orthorhombic Rb₂IrAs₂ in #38
functional: r2SCAN
atomic volume: 30 Å³ per atom

rhombohedral Ca₂Pd₃Ge in #166
functional: r2SCAN
intrinsic resistivity at 300 K: 13 micro-ohm cm

orthorhombic Be₇SiN₆ in #31
functional: r2SCAN
calculated density: 2.87 g/cm³
energy above the convex hull of competing phases: 38 meV per atom
atomisation energy per atom: 5.52 eV atom⁻¹

orthorhombic Ag₅Te₂Br in #62
functional: r2SCAN
calculated density: 7.48 g/cm³
atomisation energy per atom: 2.72 eV atom⁻¹

Cs4GeBr3Cl3 in R3c
functional: r2SCAN+rVV10
atomic volume: 39 Å³ per atom

hexagonal Zr₆MnTe₂ in #189
functional: r2SCAN+rVV10
largest site-resolved magnetic moment: 2.71 Bohr magnetons
μ_0M_s: 0.14 T
unsigned degree of spin polarisation at EF: 10 %
ferromagnetic stabilization energy relative to the lowest competing magnetic order: 30 meV per magnetic atom

orthorhombic Ba₅Ca₃Nb₉O₂₇ in #35
functional: r2SCAN
calculated density: 5.79 g/cm³
energy above the convex hull of competing phases: 44 meV per atom
atomisation energy per atom: 6.52 eV atom⁻¹
electronic DOS g(EF): 0.24 per eV per atom

cubic Li₂PdIn in #216
functional: r2SCAN
atomic volume: 16 Å³ per atom

pekovite (SrSi₂B₂O₈)
functional: HSE06, on the structure from r2SCAN+rVV10
ε∞ (HSE06): 2.63

orthorhombic Au₂SO₄ in #21
functional: r2SCAN
calculated density: 7.80 g/cm³
energy above the convex hull of competing phases: 104 meV per atom
atomisation energy per atom: 3.71 eV atom⁻¹

LuHI2 in R3m
functional: r2SCAN+D4
calculated density: 6.92 g/cm³
energy above the convex hull of competing phases: 6 meV per atom

rhombohedral Na₂PtAg₃ in #166
functional: r2SCAN
atomic volume: 20 Å³ per atom

rhombohedral YAgO₂ in #166
functional: HSE06
calculated minimum vertical gap between the valence and conduction bands: 4.36 eV

triclinic YP₁₂I₃ in #2
functional: r2SCAN+rVV10
energy separation to the next band at the valence band maximum: 0.75 eV
minimum interband spacing to the next-higher band over near-edge electron states: 0.19 eV
smallest energy separation to the next band among states near the valence band maximum: 0.57 eV
splitting between the spin-up and spin-down conduction band minima: 0.00 eV
absolute VBM offset between spin channels: 0.00 eV
max(⟨me*⟩, ⟨mh*⟩): 0.32 m₀

orthorhombic SbSeBr in #62
functional: r2SCAN+D4
electron effective mass: 0.39 m₀

monoclinic USb₂O₆ in #12
functional: HSE06
calculated minimum vertical gap between the valence and conduction bands: 2.60 eV

hexagonal CuTiS₂ in #186
functional: r2SCAN+rVV10
net magnetization: 0.0 μB per atom

orthorhombic InOF in #70
functional: r2SCAN+rVV10 with independent particles and HSE06's gap
high-frequency dielectric constant ε∞ in the independent-particle approximation: 3.24
Abbe coefficient: 30.8
polarization anisotropy of the absorption onset: 1.16 eV
theoretical maximum solar cell efficiency for a film 500 nm thick: 1.7 %
optical absorption coefficient α at 589 nm: 0.00 per μm

Sb2SiS3F4 in P31m
functional: r2SCAN+rVV10
calculated density: 3.82 g/cm³
atomisation energy per atom: 4.13 eV atom⁻¹

rhombohedral K₂SnCl₆ in #148
functional: r2SCAN+rVV10
atomic volume: 27 Å³ per atom
experiment: K2SnCl6 (P4/mnc): volume 27.61 Å³/atom (diffraction)

rhombohedral RbHgF₃ in #167
functional: r2SCAN
formation energy per atom: -2.0 eV atom⁻¹

monoclinic LiTlCaO₃ in #12
functional: r2SCAN
net magnetization: 0.0 μB per atom

monoclinic Na₃LiBe₂F₈ in #15
functional: a learned potential, harmonic, on a structure that the potential relaxed and DFT didn't
lowest zone-center optical phonon frequency (MLIP, imaginary shown as negative): 62 1/cm
lowest cell-doubling zone-boundary phonon frequency (MLIP, imaginary modes shown as negative): -12 1/cm
upper limit of the phonon spectrum predicted by an ML potential: 1001 1/cm

trigonal CaTi₃S₆ in #162
functional: r2SCAN
remark: the magnetic order is undecided
largest site-resolved magnetic moment: 0.35 Bohr magnetons
μ_0M_s: 0.00 T
unsigned degree of spin polarisation at EF: 0.0 %
ferromagnetic stabilization energy relative to the lowest competing magnetic order: -2 meV per magnetic atom

Na4TiO4 in Cmcm
functional: r2SCAN+rVV10
formation energy per atom: -2.3 eV atom⁻¹

monoclinic CsCuTeO₃ in #12
functional: r2SCAN
net magnetization: 0.0 μB per atom

tetragonal CuAlGeTe₄ in #82
functional: r2SCAN+rVV10
calculated density: 5.49 g/cm³
energy above the convex hull of competing phases: -3 meV per atom
atomisation energy per atom: 3.39 eV atom⁻¹

O3-type KCrO₂
functional: r2SCAN+U
calculated minimum vertical gap between the valence and conduction bands: 3.39 eV

KCu4P2 in Cmmm
functional: r2SCAN+rVV10
net magnetization: 0.0 μB per atom

K2Au3BH4 in P3
functional: r2SCAN+rVV10
calculated VBM–CBM gap: 0.0 eV

NbB2 in R-3m
functional: r2SCAN, Reuss's bound at 300 K
r2SCAN Reuss-averaged bulk modulus at 300 K: 273 GPa

tetragonal Sr₂AlSbO₆ in #87
functional: r2SCAN
electron effective mass: 0.35 m₀